First-principles data

- La3Ni2Pt7 (space group R-3m): r2SCAN d ln μ/d ln V of the magnetic moment μ 1.81, bulk modulus −V(∂P/∂V) 161 GPa
- EuMn$_{2}$Sb$_{2}$ (space group P$\bar{3}$m1, No. 164): r2SCAN+rVV10 local magnetic moment on Eu 6.86 Bohr magnetons, local magnetic moment on Sb -0.02 Bohr magnetons [observed: ordered moment = 7 μB (for Eu, saturation magnetization)]
- Na$_{3}$YBi$_{2}$S$_{6}$ (space group C2/m, No. 12): r2SCAN electron effective mass m* 0.60 m_0
- KCaUCl$_{6}$ (space group P$\bar{3}$1c, No. 163): r2SCAN+U calculated E$_{gap}$ 2.54 eV
- Ba$_{6}$Sb$_{3}$O$_{2}$ (space group I4/mmm, No. 139): r2SCAN+rVV10 DOS at E$_{F}$ with SOC 0.46 per eV per atom
- CeAgBr4 (space group P2/m): r2SCAN+rVV10 net magnetic moment μ 0.17 μB per atom
- MoIr$_{3}$ (space group P6$_{3}$/mmc, No. 194): r2SCAN λ at the reflectance dip 720 nm, R$_{min}$ at the reflectivity dip 57 %
- BaAg$_{4}$Al$_{6}$ (space group P$\bar{6}$m2, No. 187): r2SCAN real permittivity ε′ at 633 nm -13, imaginary part of the relative permittivity at 633 nm 22
- BaSrRhO$_{3}$ (space group C2/m, No. 12): r2SCAN ⟨q$_{Bader}$⟩(Ba) 1.48 e, ⟨q$_{Bader}$⟩(Sr) 1.57 e, ⟨q$_{Bader}$⟩(Rh) 0.75 e, ⟨q$_{Bader}$⟩(O) -1.27 e
- C$_{4}$H$_{4}$F$_{3}$LiO$_{6}$S (space group P2$_{1}$/c, No. 14): r2SCAN+rVV10 electron effective mass m* 6.20 m_0
- CaLa2Cu2O7 (space group I4/mmm): r2SCAN V$_{zz}$(Ca) 1.23 ×10²¹ V/m², (V$_{xx}$ − V$_{yy}$)/V$_{zz}$ at the Ca site 0.00, Ca quadrupolar coupling constant C$_{Q}$ (absolute value) 1.21 MHz, max. NQR freq. (Ca) 0.260 MHz, V$_{zz}$(La) -12.4 ×10²¹ V/m², (V$_{xx}$ − V$_{yy}$)/V$_{zz}$ at the La site 0.00
- Ag3AsSe4 (space group P-43m): r2SCAN+rVV10 Drude plasma frequency 1.65 eV, v$_{F}$,rms 2.82 ×10⁵ m/s, λ × ρ$_{0}$ 62.3 ×10⁻¹⁶ Ω m²
- RhSe (space group R3m, No. 160): r2SCAN volume-normalized absorption cross section of a small nanosphere in water (400–700 nm) 15 μm²/μm³, volume-normalized absorption cross section of a small nanosphere in water (700–1350 nm) 5.7 μm²/μm³
- Ce5Nb2O12 (space group C2/m): r2SCAN+U electron effective mass along the c axis 2.7 m_0, electron effective mass along b 3.4 m_0
- Sc$_{3}$Pd$_{2}$Al$_{7}$ (space group R$\bar{3}$m, No. 166): r2SCAN cell volume per atom 17.3 A^3/atom
- Sr$_{2}$ZnBi$_{2}$ (space group Cmc2$_{1}$, No. 36): r2SCAN+rVV10 band gap pressure coefficient 79.4 meV/GPa, calculated ∂E$_{g}$/∂(ln V) -2.45 eV, calculated volume deformation potential of the minimum direct band gap -2.45 eV, bulk modulus −V(∂P/∂V) 30.9 GPa
- La$_{8}$Au$_{2}$Al (space group Imm2, No. 44): r2SCAN DOS at the Fermi level 0.97 per eV per atom
- NbFeIrPt (space group I$\bar{4}$m2, No. 119): r2SCAN interband part of Im ε(ω) at a photon energy of 0.5 eV 30, interband part of Im ε(ω) at a photon energy of 0.75 eV 28, interband part of Im ε(ω) at a photon energy of 1 eV 19, interband part of Im ε(ω) at a photon energy of 1.25 eV 19, interband part of Im ε(ω) at a photon energy of 1.5 eV 27, interband part of Im ε(ω) at a photon energy of 2 eV 31
- Ba(ClO3)2 (space group Fdd2): r2SCAN electron DOS effective mass 5.3 m_0, N$_{c}$ at 300 K 3e+20 cm⁻³, energy of the next conduction band above the lowest one 0.00 eV, effective mass (holes) 13 m_0, hole density-of-states effective mass 12 m_0, VB effective density of states at 300 K 1.1e+21 cm⁻³
- CaAu4In5 (space group C2/m): r2SCAN cell volume per atom 23.4 A^3/atom
- Sr2Zn2Si (space group C2/m): r2SCAN interband part of Im ε(ω) at a photon energy of 3 eV 8.3, interband part of Im ε(ω) at a photon energy of 5 eV 4.7
- Sc6Sn2Si (space group P-62m): r2SCAN net magnetic moment μ 0.65 μB per atom
- K$_{3}$Bi$_{2}$InS$_{6}$ (space group C2/m, No. 12): r2SCAN+rVV10 calculated E$_{gap}$ 2.11 eV
- Mg2PdAl3 (space group R-3m): r2SCAN modulus of rigidity 49.6 GPa, elastic modulus 126 GPa, Poisson ratio 0.27, density ρ 3.81 g cm⁻³, bulk modulus −V(∂P/∂V) 89.2 GPa, universal anisotropy 0.61
- CsPaSe2Cl (space group P21/m): r2SCAN+rVV10 largest on-site spin moment (sphere-integrated) 0.93 Bohr magnetons
- Nd$_{2}$Cu$_{2}$O$_{2}$SeS (space group P4mm, No. 99): r2SCAN shifted to the HSE06 gap long-wavelength index of refraction 2.54, optical dielectric constant 6.43, refractive index at 589 nm 2.69, static electronic birefringence 0.115, birefringence Δn at 589 nm 0.160, energy at which direct absorption first reaches 1 per micrometre 2.73 eV
- Ba3Sr2Ir (space group C2/c): r2SCAN+rVV10 density ρ 4.33 g cm⁻³
- BaZn$_{2}$Al$_{2}$ (space group I4/mmm, No. 139): r2SCAN interband part of Im ε(ω) at a photon energy of 3 eV 16, interband part of Im ε(ω) at a photon energy of 5 eV 4.1
- LiPb$_{2}$GaCl$_{6}$ (space group R3, No. 146): r2SCAN+rVV10 formation energy -1.38 eV per atom
- Cu$_{2}$Fe$_{3}$Sb(PO$_{4}$)$_{6}$ (space group P1, No. 1): r2SCAN+U formation energy -2.04 eV per atom
- Cs$_{3}$AsO$_{4}$ (cesium arsenate) (space group Pnma, No. 62): r2SCAN closest As–O contact distance 1.70 angstrom, closest Cs–O contact distance 2.90 angstrom
- Ba$_{3}$In$_{4}$Ge$_{2}$ (space group C2/m, No. 12): r2SCAN interband part of Im ε(ω) at a photon energy of 3 eV 13, interband part of Im ε(ω) at a photon energy of 5 eV 6.2